DFT results

BaHf6N8 [Pmm2] was studied in r²SCAN+rVV10, where its largest atomic moment equals 0.21 μB, its magnetisation equals 0.00 T and its lead of parallel spins over the best other order equals -40 meV per magnetic atom.
Bi30CrGdS8Se40 [P1, triclinic] was studied in HSE06 hybrid DFT, where its calculated band gap equals 0.7 eV.
Within r2SCAN meta-GGA, CSnTi3 [Pm-3m, cubic] is found to have a density of 6.00 g/cm³, an energy above competing phases of 63 meV/atom, a cohesive energy of 5.63 eV/atom and a states at Fermi level of 0.73 per eV per atom.
Within r2SCAN meta-GGA, AlCu3Ho3Si2 [Cmc21, orthorhombic] is found to have a bulk modulus of 97 GPa.
the Al5Co8Ga2Y9(10-1) surface [Pm, monoclinic] was studied in r2SCAN meta-GGA, where its surface energy equals 1.3 J/m².
the Al2CuN4P(230) surface [Pmn21, orthorhombic] was studied in r2SCAN meta-GGA, where its surface energy equals 2.0 J/m².
CTaV3 [Pnma, orthorhombic] was studied in r2SCAN meta-GGA, where its bulk modulus equals 247 GPa.
F3Nb10S18 [P3m1, trigonal] was studied in r²SCAN+rVV10, where its bulk modulus equals 31 GPa.
Within r²SCAN+rVV10, Ba3GaN3 [P21/c] is found to have a net magnetic moment of 0.0 μB per atom.
the Hf12Mo4N24Sc7Zr(11-1) surface [C2, monoclinic] was studied in r2SCAN meta-GGA, where its surface energy equals 2.2 J/m².
PdSn3Y3 [C2/m, monoclinic] was studied in r2SCAN meta-GGA, where its formation energy equals -0.9 eV per atom.
Within r2SCAN meta-GGA, FLiOSr [Pnma, orthorhombic] is found to have a bulk modulus of 72 GPa.
Ru8Si7Ti [Pm-3m, cubic] was studied in revTPSS, where its density equals 8.73 g/cm³ and its states at Fermi level equals 0.17 per eV per atom.
InS2Y [P63/mmc, hexagonal] was studied in r²SCAN+rVV10, where its volume equals 25 Å³ per atom.
Ba14Ag13ZnSiSb13 [P-6] was studied in HSEsol, where its formation energy equals -0.9 eV per atom.
Within r²SCAN+rVV10, T2-Al2C2Mg is found to have a density of 2.99 g/cm³, an energy above competing phases of -40 meV/atom and a cohesive energy of 5.14 eV/atom.
Within r2SCAN meta-GGA, hcp Cd [P63/mmc] (no spin) is found to have a volume of 22 Å³ per atom. In experiments on Cd (P63/mmc), the volume is 21.59 Å³/atom (diffraction).
ordered Sr0.4Ca0.6F2 [R-3m, rhombohedral] was studied in r2SCAN meta-GGA, where its density equals 3.58 g/cm³, its energy above competing phases equals 52 meV/atom and its cohesive energy equals 5.42 eV/atom.
An isolated O impurity in C3MoTa2 [P63/mmc, hexagonal] was studied in r2SCAN meta-GGA, where its heat of solution of O on C's site equals -2.27 eV, its heat of solution of O on C's site at saturation equals 1.59 eV and its change of volume by one atom of O on C's site equals 1.6 Å³.
O25VW8 [P2, monoclinic] was studied in r2SCAN meta-GGA, where its calculated band gap equals 0.0 eV.
Within r²SCAN+rVV10, the CO3Ra(100) surface [P21/m, monoclinic] is found to have a surface energy of 0.5 J/m².
Within r²SCAN+rVV10, BaC6 [P63/mmc, hexagonal] is found to have a net magnetic moment of 0.0 μB per atom.
Within r²SCAN+rVV10, the BrI2La(011) surface [Cmcm, orthorhombic] (remark: perhaps lowered by a distortion) is found to have a surface energy of 0.2 J/m².
Hydrogen in an interstitial position (H_i) in CrTe2Tl [R-3m, rhombohedral] was studied in r²SCAN+rVV10, where its binding energy of one added H atom equals -0.99 eV, its volume that one added H atom takes up equals 11.0 Å³ and its change of the cell's net moment with one H atom added equals 1 μB.